Calculated properties

rVV10 predicts that Pb₂ScTaO₆ (Pmm2) has an E_form of -2.55 eV per atom.
DFT (PBE) predicts that Ti₇NiSi₈ (Cm) (biaxial ε∥ = -3%, (001) plane) has an elastic strain energy of 19.38 meV/atom and an average of the two in-plane principal stresses (tension taken as positive) of -7.172 GPa.
HSE06@PBE predicts that ordered Ge₀.₁₈₇₅Si₀.₈₁₂₅ (Cm) has a calculated Eg^dir of 1.467 eV.
B3LYP predicts that TiO2(B) (C2/m) has a calculated Eg^dir of 4.710 eV. As measured, TiO2 (anatase, I41/amd) has a smallest direct gap of 3.98 eV (experiment quoted from earlier work).